Ru6CoNi3 in P4mm, tetragonal, (001)-plane biaxial strain: -1.2%; PET-OMat-S (machine-learned potential); V/N 12.5 Å³ per atom
C18H22Al2O4Se2 in P-1, at 3 GPa; r²SCAN+D3(BJ); V/N 9.1 Å³ per atom [expt.: C18H22Al2O4Se2 (P-1) at ambient pressure: volume 11.39 Å³/atom (163 K, diffraction)]
NbWAu8 in P4/m, tetragonal; TM; V/N 16.9 Å³ per atom
cadmium monoxide (CdO) in Pm-3m, cubic; LDA; V/N 11.5 Å³ per atom [expt.: CdO (Fm-3m): volume 12.94 Å³/atom (diffraction)]
NbSn2Se2S4 in C2/m, monoclinic, (001)-plane biaxial strain: +1.5%; HSE06+D3(BJ); V/N 22.5 Å³ per atom
Zn4S2SeTe in Pm; Stillinger-Weber (force field); V/N 22.9 Å³ per atom
Pd6AuPt in P4/mmm, tetragonal; HISS+SOC; V/N 15.2 Å³ per atom
MoCo5 in Cmmm, orthorhombic; SevenNet-l3i5 (machine-learned potential); V/N 11.4 Å³ per atom